DFT results

HgI2 (space group Pna21, #33) was studied in r2SCAN+D4, where its volume equals 42 Å³ per atom. Experiment gives HgI2 (P42/nmc) a volume of 39.46 Å³/atom (diffraction).